Simulation summary

hybrid DFT (HSE06) gives D022 VPt₃ [#139] (uniaxially strained by +1.5% along [110]) an atomic volume of 15.0 Å3/atom. Measurements on unstrained VPt3 (I4/mmm) find a volume of 14.36 Å³/atom (diffraction).

r2SCAN+D3(BJ)-ATM gives rhombohedral Cd4 Mg1 Se5 [#160] an atomic volume of 28.0 Å3/atom.